r²SCAN predicts that HfCuBiS<sub>4</sub> (space group Imma) has a bulk over shear modulus of 2.08, a longitudinal sound speed of 4.29 km/s, a transverse sound speed of 2.32 km/s, a mean sound speed of 2.59 km/s, a Debye temperature of 275 K and a minimum lattice thermal conductivity of 0.63 W/(m K). r²SCAN gives Pt<sub>2</sub>ThSi<sub>2</sub> (space group P4/nmm) (remark: metallic, and in good metals electrons carry most of the heat) a bulk over shear modulus of 2.50, a longitudinal sound speed of 4.70 km/s, a transverse sound speed of 2.40 km/s, a mean sound speed of 2.69 km/s, a Debye temperature of 306 K and a minimum lattice thermal conductivity of 0.77 W/(m K). r²SCAN predicts that Y3RuCu2 (space group P4/mmm) (remark: metallic, and in good metals electrons carry most of the heat) has a bulk over shear modulus of 2.09, a longitudinal sound speed of 4.57 km/s, a transverse sound speed of 2.47 km/s, a mean sound speed of 2.76 km/s, a Debye temperature of 300 K and a minimum lattice thermal conductivity of 0.71 W/(m K). r²SCAN predicts that Zn<sub>6</sub>CuPt<sub>2</sub> (space group C2/m) (remark: metallic, and in good metals electrons carry most of the heat) has a bulk over shear modulus of 3.13, a longitudinal sound speed of 4.27 km/s, a transverse sound speed of 2.02 km/s, a mean sound speed of 2.27 km/s, a Debye temperature of 283 K and a minimum lattice thermal conductivity of 0.81 W/(m K). r²SCAN predicts that Sc4Pd3Ag (space group P4/mmm) (remark: metallic, and in good metals electrons carry most of the heat) has a bulk over shear modulus of 2.78, a longitudinal sound speed of 4.91 km/s, a transverse sound speed of 2.42 km/s, a mean sound speed of 2.72 km/s, a Debye temperature of 307 K and a minimum lattice thermal conductivity of 0.78 W/(m K). r²SCAN predicts that SnNb5Se8 (space group C2/m) (remark: metallic, and in good metals electrons carry most of the heat) has a bulk over shear modulus of 2.14, a longitudinal sound speed of 4.11 km/s, a transverse sound speed of 2.21 km/s, a mean sound speed of 2.47 km/s, a Debye temperature of 266 K and a minimum lattice thermal conductivity of 0.62 W/(m K). r²SCAN predicts that Sn<sub>2</sub>AuNi<sub>2</sub>Sb<sub>2</sub> (space group R-3m) (remark: metallic, and in good metals electrons carry most of the heat) has a bulk over shear modulus of 3.37, a longitudinal sound speed of 3.83 km/s, a transverse sound speed of 1.77 km/s, a mean sound speed of 1.99 km/s, a Debye temperature of 217 K and a minimum lattice thermal conductivity of 0.55 W/(m K). r²SCAN predicts that Sm-type elemental terbium (remark: metallic, and in good metals electrons carry most of the heat) has a bulk over shear modulus of 1.49, a longitudinal sound speed of 3.03 km/s, a transverse sound speed of 1.81 km/s, a mean sound speed of 2.00 km/s, a Debye temperature of 186 K and a minimum lattice thermal conductivity of 0.36 W/(m K). Measurements on Tb (P63/mmc) find a transverse speed of sound of 1.69 km/s and a Debye temperature of 177 K (limiting value at 0 K; ultrasonic or calorimetric, not stated which). Measurements on Tb (hcp, P63/mmc) find a longitudinal speed of sound of 2920 m/s, or 2.92 km/s. r²SCAN predicts that RhFeYGe<sub>2</sub> (space group I-4m2) (remark: metallic, and in good metals electrons carry most of the heat) has a bulk over shear modulus of 2.62, a longitudinal sound speed of 5.03 km/s, a transverse sound speed of 2.53 km/s, a mean sound speed of 2.84 km/s, a Debye temperature of 327 K and a minimum lattice thermal conductivity of 0.84 W/(m K). r²SCAN gives CuScS2 (space group C2/m) a bulk over shear modulus of 1.85, a longitudinal sound speed of 5.79 km/s, a transverse sound speed of 3.24 km/s, a mean sound speed of 3.61 km/s, a Debye temperature of 409 K and a minimum lattice thermal conductivity of 0.99 W/(m K). r²SCAN gives InAg<sub>5</sub>Mg<sub>4</sub> (space group P4/mmm) (remark: metallic, and in good metals electrons carry most of the heat) a bulk over shear modulus of 2.61, a longitudinal sound speed of 3.99 km/s, a transverse sound speed of 2.01 km/s, a mean sound speed of 2.25 km/s, a Debye temperature of 254 K and a minimum lattice thermal conductivity of 0.64 W/(m K). r²SCAN gives In<sub>3</sub>Sc<sub>2</sub> (space group P4/m) (remark: metallic, and in good metals electrons carry most of the heat) a bulk over shear modulus of 1.65, a longitudinal sound speed of 4.41 km/s, a transverse sound speed of 2.56 km/s, a mean sound speed of 2.84 km/s, a Debye temperature of 299 K and a minimum lattice thermal conductivity of 0.66 W/(m K). r²SCAN predicts that disodium phosphonate (Na<sub>2</sub>HPO<sub>3</sub>) (space group P2<sub>1</sub>/c) has a bulk over shear modulus of 1.67, a longitudinal sound speed of 5.13 km/s, a transverse sound speed of 2.96 km/s, a mean sound speed of 3.29 km/s, a Debye temperature of 428 K and a minimum lattice thermal conductivity of 1.2 W/(m K). r²SCAN gives holmium orthoaluminate (HoAlO<sub>3</sub>) (space group Pnma) a bulk over shear modulus of 1.69, a longitudinal sound speed of 6.99 km/s, a transverse sound speed of 4.02 km/s, a mean sound speed of 4.46 km/s, a Debye temperature of 616 K and a minimum lattice thermal conductivity of 1.8 W/(m K). r²SCAN gives TaHfCa<sub>2</sub>As<sub>4</sub> (space group P2/m) (remark: metallic, and in good metals electrons carry most of the heat) a bulk over shear modulus of 1.50, a longitudinal sound speed of 4.79 km/s, a transverse sound speed of 2.85 km/s, a mean sound speed of 3.16 km/s, a Debye temperature of 336 K and a minimum lattice thermal conductivity of 0.75 W/(m K). r2SCAN+U predicts that Mn2(HPO3)F2 (space group Pnma) has a bulk over shear modulus of 1.95, a longitudinal sound speed of 5.55 km/s, a transverse sound speed of 3.07 km/s, a mean sound speed of 3.42 km/s, a Debye temperature of 445 K and a minimum lattice thermal conductivity of 1.2 W/(m K).